r2SCAN0 run on RbSc(SeO3)2 (P63mc) finished: unit cell dimension a = 5.584 Å, length of lattice vector c = 12.278 Å; vs experimental value: a = 5.593, c = 12.233 Å (298 K, diffraction)
PBE0 run on BeBr2 (No. 72) finished: unit cell dimension a = 6.454 Å, lattice parameter b = 11.825 Å, length of lattice vector c = 5.561 Å; vs experimental value: a = 5.569, b = 10.405, c = 5.543 Å (diffraction, on the paper's own axes)
OFR2 run on rock-salt SrTe (Fm-3m) finished: unit cell dimension a = 6.622 Å; vs experimental value: a = 6.65 Å (rock salt)
r2SCAN+rVV10 run on Nd2Te3 (Pnma) finished: unit cell dimension a = 12.294 Å, lattice parameter b = 4.411 Å, length of lattice vector c = 11.982 Å; vs experimental value: a = 12.186, b = 4.387, c = 11.869 Å (153 K, diffraction, on the paper's own axes)
BEEF-vdW run on Pd2In3 (No. 164) finished: unit cell dimension a = 4.647 Å, length of lattice vector c = 5.688 Å; vs experimental value: a = 4.52, c = 5.49 Å (D5_13)
BLYP run on Zn2SiO4 (R-3) finished: unit cell dimension a = 14.232 Å, length of lattice vector c = 9.485 Å; vs experimental value: a = 13.96, c = 9.34 Å (willemite)
r2SCAN meta-GGA run on Ag3CuS2 (I41/amd) finished: unit cell dimension a = 8.579 Å, length of lattice vector c = 11.990 Å; vs experimental value: a = 8.637, c = 11.769 Å (powder XRD)
revPBE run on zinc-blende BeS (F-43m) finished: unit cell dimension a = 4.909 Å; vs experimental value: a = 4.862 Å (zinc blende)